r2SCAN+rVV10 predicts that CaHgO<sub>2</sub> (R-3m) has a volume of 17 Å³ per atom.
r²SCAN predicts that LiNb<sub>2</sub>Pd<sub>2</sub> (I4/mmm) has a density of 8.77 g/cm³, an energy above competing phases of 3 meV/atom, a cohesive energy of 4.84 eV/atom and a states at Fermi level of 0.57 per eV per atom.
r²SCAN gives ordered Mg<sub>0.6</sub>Hg<sub>0.4</sub> (P4/mbm) a density of 7.28 g/cm³, an energy above competing phases of 29 meV/atom, a cohesive energy of 1.41 eV/atom and a states at Fermi level of 0.31 per eV per atom.
r²SCAN predicts that B2 TmMg (Pm-3m) has a volume of 26 Å³ per atom. In experiments on it, the volume is 26.24 Å³/atom (diffraction).
r²SCAN gives Zr2Nb5Zn (P4/mmm) a density of 7.88 g/cm³, an energy above competing phases of 18 meV/atom and a states at Fermi level of 1.21 per eV per atom.
rev-vdW-DF2 gives PSCl (Cc) a density of 2.04 g/cm³.
GGA-PBEsol gives potassium tetrafluoroborate (KBF<sub>4</sub>) (I-42m) an electronic permittivity of 1.74, a lowest optical vibration at Γ of 63 cm⁻¹, a highest vibration at Γ, with the longitudinal shift of 1116 cm⁻¹ and a polar coupling factor 1/ε∞ − 1/ε0 of 0.346.
r²SCAN gives LuNiPb (F-43m) a volume of 22 Å³ per atom.